DFT results

With PBEsol, we obtain for the (100) surface of Mg6SiSnGe (Imm2) (9.2 Å film) an electron affinity χ of 3.45 eV.
Calculations on the (100) surface of alpha-CdSO4 (Pmn21) (6.6 Å film) with PBEsol yield an electron affinity χ of 4.80 eV.
With HSE06, we obtain for a 2D form of boron nitride (BN) (P-6m2, no. 187) (4-layer slab) (remark: doubtful) an electron affinity χ of 0.93 eV. In the lab, BN (cubic, F-43m) shows an electron affinity of -0.3 eV.
With r2SCAN+D3(BJ), we obtain for a GeMg4Si(11-20) slab (R-3m, no. 166) (t_film = 11.2 Å) an electron affinity χ of 3.55 eV.
Calculations on a cubic strontium chloride(110) slab (t_film = 12.2 Å) with PBEsol yield an electron affinity χ of 1.51 eV.
Calculations on a sheet of BiSb3Se2Te4 (Cm) (2 layers) with PBE+D3(BJ) yield an electron affinity χ of 4.39 eV.
Calculations on the (110) surface of chalcopyrite CuGaS2 (I-42d) (3.8 Å film) with r2SCAN yield an electron affinity χ of 3.31 eV.
With PBE+D3(BJ), we obtain for a 2D form of GaInSe2 (P3m1, no. 156) (2-layer slab) (remark: doubtful) an electron affinity χ of 4.67 eV.
With PBEsol, we obtain for a hexagonal sodium bismuthide(0001) slab (P6_3/mmc, no. 194) (t_film = 14.4 Å) an electron affinity χ of 2.80 eV.
Calculations on the (110) surface plane of zinc telluride (ZnTe) (t_film = 8.7 Å) with HSE06@PBE yield an electron affinity χ of 3.21 eV. In experiments on ZnTe (F-43m), the electron affinity is 3.53 eV.
With WC, we obtain for a CrO4Ti(100) slab (Pmn2_1, no. 31) (t_film = 4.4 Å) an electron affinity χ of 4.62 eV.
With r2SCAN+rVV10, we obtain for a sheet of ZrTiP2Cl2 (Pm) (2 layers) (remark: doubtful) an electron affinity χ of 5.37 eV.
With vdW-DF-cx, we obtain for a 2D form of AlGaN2 an electron affinity χ of 2.66 eV.
Calculations on a sheet of Ge2PBr (Pmn21) (2 layers) with LDA yield an electron affinity χ of 4.61 eV.
Calculations on a GeN2Sn(010) slab (Ima2, no. 46) (t_film = 11.5 Å) with r2SCAN yield an electron affinity χ of 3.79 eV.
With HSE06@PBE, we obtain for the (11-20) surface of Ga2CS (R3m) (7.0 Å film) an electron affinity χ of 3.97 eV.